- Mn6Bi2P (space group P-62m), ferromagnetic (0001) planes stacked antiferromagnetically: r²SCAN (remark: doubtful) ΔE vs. FM start 34.02 meV per Mn atom
- SiSb2Te4 (space group R-3m), R-3m ordered phase, 20% dissimilar pairs: LDA average DOS within approximately ±0.4 eV of the Fermi level 0.365 states/eV per atom
- NaMg3CdP3 (space group Pmm2): LDA computed direct band gap 0.982 eV
- W3Se2Te4 (space group P-6m2), +1% biaxial strain in the (0001) plane: N12-SX computed band gap 0.6 eV
- AgGaS2 (space group P3m1): HSE06 average volume per atom 19 Å³ per atom; vs observed: AgGaS2 (I-42d): volume 21.15 Å³/atom (diffraction)
- MnFe6Ge6 (space group Immm): MACE-MPA-0 (machine-learned potential) (remark: without LO-TO splitting) highest phonon wavenumber at q = 0 (without LO–TO splitting) 312 cm^-1
- C14H30Cl2N4O8 (space group P1), at 1 GPa: M05-2X computed band gap 8.8 eV
- LaAg2Zn (space group C2/c): AM05 computed band gap 0.0 eV
- CuB2SiO6 (space group R-3): r²SCAN average DOS within approximately ±0.2 eV of the Fermi level 0.506 states/eV per atom, DOS spin polarization near EF -100 %, highest spin moment of any atom 0.707 μB
- Ta5AgIn4 (space group P4/mmm), at a pressure of 8 GPa: PBEsol n at 193 nm 1.913, optical constant k at λ = 193 nm 2.518
- ZnPtO3 (space group Cmmm): HSE06 strong-absorption edge at α = 10 × 10⁴ cm⁻¹ 3.603 eV, reflectance at 589 nm 19.56 %, n at 589 nm 2.586, optical constant k at λ = 589 nm 0.000, n at 193 nm 2.520, optical constant k at λ = 193 nm 1.982
- Y5N3O3 (space group Pmm2): r²SCAN computed band gap 2.6 eV
- Hf2Sn (space group I4/mmm), (001) plane strained biaxially by +3%: r2SCAN+SOC (remark: doubtful: the average over energy may be far from the value at the Fermi level itself, and can even change the other way) average DOS within approximately ±0.2 eV of the Fermi level 0.489 states/eV per atom
- MgZnMo2N4 (space group P-3m1), -2.4% uniaxial strain along [0001]: r²SCAN electron effective mass m* 0.53 m_e
- Na2SeCl2Br4 (space group I4/m): PBEsol ΔEf -1.0 eV/atom
- Mn3Pd (space group Imm2): WC (remark: doubtful: it includes the strain energy of another functional's geometry) ΔEf 0.2 eV/atom
- Lu3GaO (space group Pm-3m): sX-LDA computed band gap 0.0 eV
- Co2PdSi2 (space group P4/mbm), +2.4% biaxial strain in the (100) plane: TASK average DOS within approximately ±0.2 eV of the Fermi level 0.511 states/eV per atom
- NbAs2 (space group C2/m), started as C2: PET-OMat-S (machine-learned potential) average volume per atom 19 Å³ per atom; vs observed: volume 18.01 Å³/atom (295 K, diffraction)
- Cs3MoO8 (space group I-42m): PET-OMat-S (machine-learned potential) Hill-averaged shear modulus GH 9.83 GPa, polycrystalline Young's modulus (Hill) 26.12 GPa, stiffness matrix element C11 52.75 GPa, stiffness matrix element C12 18.31 GPa, stiffness matrix element C13 14.99 GPa, stiffness matrix element C33 33.52 GPa
- HgCN2 (space group P21/c), (001) plane strained biaxially by -1.5%: optPBE-vdW median optical transition energy E_med 5.845 eV, energy difference ΔE with respect to the unstrained lattice 1.873 meV/atom, average in-plane stress (σxx + σyy)/2 (tensile > 0) -1.095 GPa
- In2Al4P5Sb (space group P3m1), +1% biaxial strain in the (10-10) plane: r²SCAN computed band gap 0.5 eV
- Ta3CrAl2C2 (space group P3m1), (0001)-plane biaxial strain: +3%, cell clamped out of plane: r²SCAN avg. NN distance rNN 2.306 Å, distance from chromium to the closest atom in its first coordination shell 2.030 Å, longest Cr–X distance (X = first-shell neighbor) 2.030 Å
- WAl8 (space group I4/mmm): LDA average DOS within approximately ±0.2 eV of the Fermi level 0.492 states/eV per atom